Simulation summary

With DFT-PBE, we obtain for ordered Hf0.5Zr0.5S2(010) surface (space group P21/c) (12.5 Å film) a CBM depth below vacuum of 5.4 eV.

With PBE+D3(BJ), we obtain for Ce2TeI2 (space group R-3m) an electronic density of states near the Fermi level (within about 0.2 eV) of 2.586 states/eV per atom, a spin polarization near the Fermi level of 81.47 % and a max. atomic spin moment ms of 1.030 μ_B.

Calculations on HCdOCl (space group P63mc) with MACE-MPA-0 (machine-learned potential) yield an average volume per atom of 16 A^3/atom. When it is measured, the volume is 14.87 Å³/atom (diffraction).

With DFT-PBEsol, we obtain for a (11-20) thin film of NaBiS2 (about 8 Å thick ({110} on the underlying cubic axes), with Sb for the outermost Bi) a CBM depth below vacuum of 3.1 eV.

Calculations on YScO3(010) surface (space group P21/m) (5.6 Å film) with DFT-r2SCAN yield a CBM depth below vacuum of 1.2 eV.

Calculations on a neutral Ni-on-S antisite in NiCo2S4 (space group I41/amd) (28-atom cell) with DFT-PBEsol yield an average displacement of first-nearest-neighbor atoms away from the defect site of 0.120 angstrom and a max. displacement of host atoms of 0.223 angstrom.

Calculations on the (001) surface of Ni3Sn2Sb2 (space group C2/m) (15.1 Å film) with DFT-r2SCAN yield a theoretical energy band gap of 0.0 eV.

Calculations on the (11-20) surface of CdSnPBi (space group R3m) (6.7 Å film) with DFT-PBE (remark: doubtful) yield an electronic density of states near the Fermi level (within about 0.2 eV) of 0.251 states/eV per atom.

Calculations on Mn substituting for Fe in FeTeSe (space group Pmn21) (25% Mn) with DFT-PBE yield a net spin magnetic moment per cell of 1 μ_B and a max. atomic spin moment ms of 1.422 μ_B.

With DFT (LDA), we obtain for Sc2MgZnAl2O8 (space group Imm2) an average volume per atom of 10 A^3/atom.

With DFT-HSE06, we obtain for the (010) surface of Ag2GeS3 (space group Cmc21) (10.4 Å film) an IP of 6.3 eV.

Calculations on a phosphorus-on-sulfur substitution in WMoS2Se2 (space group P-6m2) (1 in 8) with PBE+D3(BJ) yield an energy of substitution of 1.6 eV.